Computed values

InSbSe3 (space group Cmc2_1) / HISS / mean electron effective mass: 0.27 electron masses
Ti3TaRu3Co (space group P4mm) / r2SCAN / lattice constant a: 3.069 Å / lattice constant c: 12.30 Å
Fe7Co (space group P-6m2), (11-20) slab, 3.6 Å thick / r2SCAN (remark: doubtful: the cells may differ in a second way, such as a distortion that only some of them made, so their differences needn't come from the stated change) / work function: 3.79 eV
diarsenic tritelluride (As2Te3) (space group P-1) / r2SCAN+D3(BJ) / lattice constant a: 4.039 Å / lattice constant b: 4.044 Å / lattice constant c: 10.19 Å
Zr6AlC4 (space group P2_1/m), neutral carbon-site vacancy (VC) (site 1 of 2), 44-atom simulation cell / PBEsol / density of states within about 0.4 eV of the Fermi level: 0.411 states/eV per atom
MoRh6Ga (space group P4/mmm) / r2SCAN / density of states within about 0.4 eV of the Fermi level: 0.677 states/eV per atom / shear modulus (Hill average): 135.5 GPa / Young's modulus (Hill average): 347.2 GPa / elastic constant C11: 473.6 GPa / elastic constant C12: 114.2 GPa / elastic constant C13: 199.2 GPa
SrY2O4 (space group Fd-3m) / DD-r2SCANH / theoretical band gap: 6.45 eV [measured: SrY2O4 (Pnma): band gap = 6.1 eV (vacuum-ultraviolet reflectance)]
Zr3Pt2Se10 (space group C2/m) / r2SCAN+D3(BJ) / volume: 24.3 Å³ per atom
Sc2HfGa (space group P4/mmm), (110) slab, 4.5 Å thick / MS-PBEl / work function: 3.51 eV
ordered Sn0.2Ge0.8S0.2Se0.8 (space group R3m), (11-20) slab, 5.9 Å thick / PBEsol / surface energy: 0.43 J/m²
Ir3Si (space group I4/mcm) / SCAN+rVV10 / density of states within about 0.4 eV of the Fermi level: 0.482 states/eV per atom
LaIrAl3 (space group I4mm), (100) slab, 10.7 Å thick / r2SCAN / theoretical band gap: 0.00 eV
Ra2GeO4 (space group I4/mmm), (001) slab, 6.7 Å thick / r2SCAN-L / ionization potential: 2.59 eV
V2RhGa (space group I4/mmm), (100) slab, 6.2 Å thick / HSEsol / work function: 4.61 eV
Bi2InS4I (space group C2/m), (010) slab, 3.9 Å thick / HISS+SOC / electron affinity: 4.35 eV
TiIrCuAl (space group F-43m), (110) slab, 10.7 Å thick / HSE06 / density of states within about 0.2 eV of the Fermi level: 0.451 states/eV per atom